DFT results

| compound | space group | case | functional | remark | top zone-centre optical mode [1/cm] | expt. |
|---|---|---|---|---|---|---|
| Sb₂SeTe₂ | - | 2D form, +1% uniaxial strain along the shortest lattice vector | DFT-LDA | without LO-TO splitting | 187 | - |
| osbornite (TiN) | - | +1.5% strain along [110], no Poisson relaxation | GGA-PBEsol | without LO-TO splitting | 532 | - |
| SC16 GaAs | - | - | DFT-LDA | doubtful; without LO-TO splitting | 258 | GaAs (F-43m): highest zone-centre phonon 269.1 cm⁻¹ (polycrystal, 295 K, micro-Raman) |
| Sn₃Si₅ | #215 | - | DFT-LDA | without LO-TO splitting | 436 | - |